Computed values

With r2SCAN+U, we obtain for antimony pentafluoride (SbF$_{5}$) [P2$_{1}$] a cell volume per atom of 16.4 Å^3/atom.

Calculations on H8 Mg1 Re1 [C2/m] with GGA-PBEsol yield a cell volume per atom of 8.5 Å^3/atom.

With r2SCAN+U, we obtain for molybdenum tetrafluoride (MoF$_{4}$) [Fmmm] a cell volume per atom of 13.0 Å^3/atom.

Calculations on Be1 O3 Re1 [R$\bar{3}$c] with r²SCAN yield a cell volume per atom of 9.6 Å^3/atom.

Calculations on Fe2Co2Ga [R-3m] with r²SCAN yield a cell volume per atom of 11.7 Å^3/atom.

With r²SCAN, we obtain for Be1 Ir2 Zn1 [P4/mmm] a cell volume per atom of 12.2 Å^3/atom.

Calculations on TaBeB [P63/mmc] with r²SCAN yield a cell volume per atom of 9.9 Å^3/atom.

With r²SCAN, we obtain for tetragonal Mn$_{2}$PtGa a cell volume per atom of 14.5 Å^3/atom.

Calculations on VO2 [P21/c] with r2SCANh yield a cell volume per atom of 10.9 Å^3/atom. When it is measured, the volume is 9.79 Å³/atom (diffraction).

Calculations on Ba4 Nb4 O11 [P4/mmm] with r²SCAN yield a cell volume per atom of 14.6 Å^3/atom.

With r²SCAN, we obtain for Co6 Pt1 [R$\bar{3}$] a cell volume per atom of 11.6 Å^3/atom.

With r²SCAN, we obtain for Cs1 Ga1 Te3 Zn1 [C222$_{1}$] a cell volume per atom of 37.5 Å^3/atom.

Calculations on Na1 Rb1 Te1 [P6$_{3}$/mmc] with r2SCAN+rVV10 yield a cell volume per atom of 36.2 Å^3/atom.

With GGA-PBE, we obtain for Ba3 Cs2 I8 [R$\bar{3}$m] a cell volume per atom of 68.8 Å^3/atom.

Calculations on MnNi2Be [Fm-3m] with r²SCAN yield a cell volume per atom of 10.6 Å^3/atom.

Calculations on aluminum metaborate (AlB$_{3}$O$_{6}$) [P2$_{1}$/c] with r2SCAN+rVV10 yield a cell volume per atom of 9.1 Å^3/atom.